Computed values

formula & symmetry & system & theory & result & observed \\
\hline
RuGaO4 & P21/c & - & DFT-r2SCAN & net magnetic moment 0.00 μB/atom & - \\
AlB4P4N & R3m & - & DFT-HSE06 & least vertical distance from the electrons' band to the next, near its edge, in HSE06, up to 5 eV 0.34 eV & - \\
CsSbS2 & C2/c & - & DD-r2SCANH with spin-orbit coupling & calculated band gap 3.13 eV & - \\
W2C & Pbcn & (102) surface & DFT-r2SCAN & surface energy 2.72 J/m2 & - \\
CuAlTeSe & P2221 & - & r2SCAN+rVV10 & calculated least direct gap 0.87 eV & - \\
Pt2Se3S & P-3m1 & temperature: 300, mass of: Pt, mass: 96.0 & Boltzmann equation in r2SCAN+rVV10, with Pt's mass set to 96 & mean lattice thermal conductivity at 300 K by the Boltzmann equation in r2SCAN, with one element's mass changed 41.11 W/(m K); lattice thermal conductivity in its best direction at 300 K by the Boltzmann equation in r2SCAN, with one element's mass changed 61.10 W/(m K); lattice thermal conductivity in its worst direction at 300 K by the Boltzmann equation in r2SCAN, with one element's mass changed 1.14 W/(m K); ratio of the best direction's lattice thermal conductivity to the worst's at 300 K by the Boltzmann equation in r2SCAN, with one element's mass changed 53.74; mean lattice thermal conductivity with one isotope of each element at 300 K by the Boltzmann equation in r2SCAN, with one element's mass changed 43.86 W/(m K); mean width of the phonons, as a share of their frequency, at 300 K by the Boltzmann equation in r2SCAN, with one element's mass changed 0.31 % & - \\
ZnPd5S & P4/mmm & - & DFT-r2SCAN & mean ε2 of the transitions between bands from 800 to 2500 nm 46.4; mean absorption of a small sphere in water from 700 to 1350 nm 2.9 μm² per μm³; mean absorption of a small sphere in water from 400 to 700 nm 16.0 μm² per μm³ & - \\
CuBe2GaTe4 & I-4 & temperature: 300 & DFT-r2SCAN & lattice thermal conductivity along c at 300 K by the Boltzmann equation in r2SCAN 16.98 W/(m K) & - \\
CdI2-type ZrSe2 & - & - & DD-r2SCANH with spin-orbit coupling & excess of the least direct gap over the band gap by DD-r2SCANH 0.88 eV & - \\
spinel Al2CdS4 & Fd-3m & - & DFT-HSE06 & calculated band gap 3.54 eV & Al2CdS4 (I-4): band gap 3.94 eV (single crystal, 85 K, transmittance and reflectance) \\
double perovskite UMgBa2O6 & - & - & DFT-r2SCAN & bulk modulus 116 GPa & - \\
TlLu2C & R-3m & - & DFT-r2SCAN & bulk modulus 81 GPa & - \\